Q: What does DFT-HSE06 give for ordered Hg0.25Cd0.75S0.875Se0.125 in P3m1?
A: The calculated bandgap is 1.30 eV.

Task: estimate the DFT-HSE06 result for Ir2PtPd in P4/mmm (on the lattice of Ir2PtNi).
Answer: near-Fermi-level density of states (DOS, window half-width ≈ 0.2 eV) 0.738 states/eV per atom and average Fermi velocity 5.532 10⁵ m/s

Task: estimate the MACE-MPA-0 (machine-learned potential) result for RhCo5Ir3 in Imm2.
Answer: atomic volume 12.7 Å3/atom

Q: What does DFT-PBEsol give for Ba3OS2 in P-3m1 (P3m1 order with 33% unlike pairs)?
A: The total energy with respect to the P-3m1 configuration with 33% unlike-atom pairs is 0.000 meV/atom.

Task: estimate the DFT-HSE06 result for GaB2NSb2 in P3m1 (remark: without LO-TO splitting).
Answer: top zone-centre optical mode 881 cm-1

Q: What does DFT-PBEsol give for Co2Ru2Ni3 in R3m?
A: The near-Fermi-level density of states (DOS, window half-width ≈ 0.2 eV) is 1.397 states/eV per atom, the DOS spin polarization near EF is -39.95 % and the largest local magnetic moment (spin contribution) is 1.703 μB.

Q: What does DFT-HSE06 give for CoPd2PtTe6 in R-3 (at 1.5 GPa)?
A: The atomic volume is 22.4 Å3/atom.

Task: estimate the DFT-r2SCAN result for ordered AgAlS0.5Te1.5 in Pc (P1 ordering, 42% unlike pairs).
Answer: atomic volume 28.1 Å3/atom

Q: What does vdW-DF-cx give for Y4CoRhPd in P2/m?
A: The near-Fermi-level density of states (DOS, window half-width ≈ 0.4 eV) is 0.613 states/eV per atom.

Task: estimate the DFT (LDA) result for LiIn3P2Te2 in P-4m2.
Answer: compression modulus 45 GPa

Q: What does PET-OMat-S (machine-learned potential) give for Pd9Ni2Au in P4/mmm (under an applied pressure of 12 GPa)?
A: The atomic volume is 13.9 Å3/atom.

Task: estimate the MEAM (force field) result for CrCo2Ni9 in P4/mmm (remark: without LO-TO splitting).
Answer: top zone-centre optical mode 311 cm-1

Task: estimate the vdW-DF-C09 result for cubic SrTiO3 in Pm-3m.
Answer: atomic volume 11.9 Å3/atom
In experiments on it, the volume is 11.91 Å³/atom (diffraction).

Q: What does DFT-PBEsol give for TaAg2Al2Ge in I4/mmm?
A: The near-Fermi-level density of states (DOS, window half-width ≈ 0.4 eV) is 0.394 states/eV per atom.

Task: estimate the rVV10 result for C14H4S12 in P-1 (uniaxial [010] strain of +3%, laterally clamped) (remark: doubtful).
Answer: electron band mass 2.67 m₀

Task: estimate the LDA+SOC result for Sr2ZrPt3Sb4 in P-4m2 (+2.4% isotropic strain within the (001) plane).
Answer: calculated bandgap 0.00 eV